Crystal & Symmetry & Case & observed & Theory & Remark & Result \\
\hline
brookite TiO2 & Pbca & +1.6% uniaxial strain along [001] & unstrained TiO2 (brookite, Pbca): band gap = 3.2 eV (approximate) & PBEsol & - & computed direct gap Eg,dir 2.357 eV \\
InGa3Al2Sb6 & C222 & - & - & HSE06 & - & computed direct gap Eg,dir 1.077 eV \\
MgBeSn₂P₄ & I-4, #82 & - & - & HSEsol & - & computed direct gap Eg,dir 1.860 eV \\
rock-salt SrO & Fm-3m, #225 & - & smallest direct gap = 5.79 eV (NaCl structure, 2 K, at X) & HSE06 & - & computed direct gap Eg,dir 4.885 eV \\
CsAlSi & P-6m2, #187 & - & - & MS2 & - & computed direct gap Eg,dir 0.792 eV \\
AlB₄N₅ & I-4, #82 & - & - & vdW-DF2 & - & computed direct gap Eg,dir 5.294 eV \\
Ca4NPTe & Cmcm & - & - & PBEsol & - & computed direct gap Eg,dir 0.955 eV \\
Cs₂ZrCl₆ & P-3m1, #164 & +0.5% strain applied along the [1-100] axis & Cs2ZrCl6 (Fm-3m): optical gap = 4.77 eV (nanostructure, UV-visible absorption onset) & HSE12+SOC & - & computed direct gap Eg,dir 5.511 eV; energy relative to the unstrained structure 0.048 meV per atom; uniaxial stress (+ tensile, − compressive) 0.094 GPa \\
Ca₂HgZnTe₄ & R3m, #160 & - & - & r2SCAN+D4 & - & computed direct gap Eg,dir 0.991 eV \\
H2SO4 & C2/c & at 1.5 GPa & - & r2SCAN+rVV10 & - & computed direct gap Eg,dir 7.474 eV \\
Ga₄PAs₃ & P-4m2, #115 & - & Ga4PAs3 (alloy, F-43m): band gap = 1.72 eV (film, photoluminescence) & revM06 & - & computed direct gap Eg,dir 3.037 eV \\
Cs₂Y₂S₃Te & P3m1, #156 & - & - & SCAN & - & computed direct gap Eg,dir 2.103 eV \\
Hf₂CN₄ & P-3m1, #164 & +2% strain applied along the [0001] axis & - & DD-PBE0 & - & computed direct gap Eg,dir 3.946 eV \\
GeS & P3m1, #156 & - & GeS (Pnma): smallest direct gap = 1.7 eV (single crystal, 20 K, photoreflectance) & TASK & - & computed direct gap Eg,dir 2.171 eV \\
Cs₃RbTe₂ & P-4m2, #115 & under biaxial strain of +1.5% in the (001) plane, other dimensions fixed & - & DD-RSH-CAM+SOC & - & computed direct gap Eg,dir 3.454 eV \\
CsLiGeF6 & P312 & +1.5% biaxial strain in the (0001) plane & - & PBEsol & - & computed direct gap Eg,dir 6.195 eV \\
cubic antiperovskite Mg₃NSb & - & - & Mg3NSb (Pm-3m): smallest direct gap = 1.3 eV (film, 295 K, optical absorption onset) & PBEsol0 & - & computed direct gap Eg,dir 2.231 eV \\
CsHgBiBr₃Cl₃ & P1, #1 & - & - & AM05 & - & computed direct gap Eg,dir 3.065 eV \\
Ca₃Ga₂O₆ & I4/mmm, #139 & pressurized to 6 GPa & - & DD-r2SCANH & - & computed direct gap Eg,dir 5.696 eV \\
SnSiO₄ & P222₁, #17 & - & - & r2SCAN & - & computed direct gap Eg,dir 3.539 eV \\
InS & Pnnm & -0.5% biaxial strain in the (100) plane & unstrained InS (Pnnm): smallest direct gap = 2.44 eV (single crystal, 300 K, optical measurements) & RS-DDH & - & computed direct gap Eg,dir 2.537 eV \\
MgCN₂ & R-3m, #166 & +3% strain applied along the [0001] axis & - & HSE06 & - & computed direct gap Eg,dir 5.893 eV \\
TeS2 & R-3m & +3.6% uniaxial strain along [11-20], other dimensions held & - & HSEsol & - & computed direct gap Eg,dir 0.978 eV \\
Cu2CdPbS2Se2 & Fmm2 & - & - & HISS & doubtful & computed direct gap Eg,dir 0.648 eV \\